Calculated properties

According to r²SCAN+rVV10, CNRbS (Cm, monoclinic) has a volume of 23.0 Å³/atom.

At the r²SCAN+rVV10 level, Ca2RuRh3 (R-3m) shows a volume of 17.6 Å³/atom.

At the r²SCAN+rVV10 level, BiK2Rb (Fm-3m, cubic) shows a volume of 39.7 Å³/atom.

At the r²SCAN+rVV10 level, As2Ge2MgSe2 (P-3m1, trigonal) shows a volume of 23.9 Å³/atom.

According to r2SCAN, Na3Dy2(BO3)3 (Amm2) has a volume of 11.0 Å³/atom.

At the PBEsol level, AlKO6Si2 (P2_1, monoclinic) shows a volume of 15.0 Å³/atom. Experiment gives AlKO6Si2 (I41/a) a volume of 14.43 Å³/atom (diffraction).

According to r2SCAN, AuBi2Ca2Na (P3m1, trigonal) has a volume of 27.7 Å³/atom.

At the r²SCAN+rVV10 level, KTe3Tl (Cc, monoclinic) shows a volume of 34.3 Å³/atom.

At the r2SCAN level, Nb3Pt (Cm, monoclinic) shows a volume of 17.3 Å³/atom. In the lab, Nb3Pt (Pm-3n) shows a volume of 17.16 Å³/atom (diffraction).

At the r2SCAN level, ScTi3C4 (R-3m) shows a volume of 10.7 Å³/atom.

At the r2SCAN level, Ga3Rb (I-4m2, tetragonal) shows a volume of 24.7 Å³/atom.

At the r²SCAN+rVV10 level, half-Heusler BiLiMg shows a volume of 25.6 Å³/atom.

According to r2SCAN, Cl3Cs2I2Sb (Cm, monoclinic) has a volume of 43.9 Å³/atom.

At the r2SCAN level, S3ScTb (Pnma, orthorhombic) shows a volume of 21.3 Å³/atom.

At the r²SCAN+rVV10 level, LiNSeTi (Pmmn, orthorhombic) shows a volume of 14.3 Å³/atom.

According to r2SCAN, Ba2OTe (P4/nmm, tetragonal) has a volume of 32.4 Å³/atom. In the lab, it shows a volume of 31.49 Å³/atom (200 K, diffraction).

According to r²SCAN+rVV10, KScTe2 (P3m1, trigonal) has a volume of 35.2 Å³/atom.

According to r2SCAN, CNPa2 (P4/mmm, tetragonal) has a volume of 15.8 Å³/atom.

At the r²SCAN+rVV10 level, F7NNbTa (Ima2, orthorhombic) shows a volume of 14.2 Å³/atom.

According to vdW-DF-cx, BiRb (P4/mmm, tetragonal) has a volume of 37.8 Å³/atom.

According to r²SCAN+rVV10, CsCuO (Cmcm, orthorhombic) has a volume of 24.8 Å³/atom. Experiment gives it a volume of 25.60 Å³/atom (diffraction).

According to r²SCANh, KNa2BP2 (C2/m) has a volume of 25.5 Å³/atom.

At the r²SCAN+rVV10 level, Cl20In4Li6Mg5 (P2_1/c, monoclinic) shows a volume of 21.3 Å³/atom.

According to r²SCAN+rVV10, FNTi (P4/nmm, tetragonal) has a volume of 11.4 Å³/atom.

According to r2SCAN, ThCu2Bi2 (P-3m1) has a volume of 25.3 Å³/atom.

According to r2SCAN, beta-O7P2Zn2 (C2/m, monoclinic) has a volume of 10.8 Å³/atom. When O7P2Zn2 (C2/c) is measured, the volume is 11.02 Å³/atom (350 K, diffraction).

At the r2SCAN level, Sc2BeB2C (P-6m2) shows a volume of 10.1 Å³/atom.

According to r²SCAN+rVV10, Cl2H2LuSc (R3m, rhombohedral) has a volume of 16.1 Å³/atom.

At the rev-vdW-DF2 level, BiLaOS2 (P4/nmm, tetragonal) shows a volume of 22.8 Å³/atom.

At the r2SCAN level, BaLa3O2 (R-3m, rhombohedral) shows a volume of 26.4 Å³/atom.

According to r²SCAN+rVV10, Nowotny–Juza AsCdLi has a volume of 20.3 Å³/atom.

At the r2SCAN level, BiO4Pa (P4/nmm, tetragonal) shows a volume of 13.9 Å³/atom.